Calculated properties

## chalcopyrite AgGaSe2 (space group I-42d)
PBEsol results
mean atomic volume: 24.3 A^3/atom
lab value: volume = 24.42 Å³/atom (diffraction)